D019 Ti3Al: calculated and measured properties

C13
- calculated, PBEsol: 68.98 GPa
- calculated, PET-OMAD-S (machine-learned potential): 71.55 GPa
- calculated, r2SCAN: 63.8 GPa
- experiment: 62.6 GPa (single crystal, rectangular parallelepiped resonance)
- experiment: 61.2 GPa

C11
- calculated, PET-OMAD-S (machine-learned potential): -571.4 GPa
- calculated, r2SCAN: 197.4 GPa
- calculated, PBEsol: 196.4 GPa
- experiment: 176.2 GPa
- experiment: 183.2 GPa (single crystal, rectangular parallelepiped resonance)

Lattice constant a
- calculated, r2SCAN: 5.748 Å
- calculated, PBEsol: 5.687 Å
- calculated, PBE: 5.753 Å
- experiment: 5.798 Å (D0_19, powder, 25.5 at.% Al, X-ray diffraction)
- experiment: 5.775 Å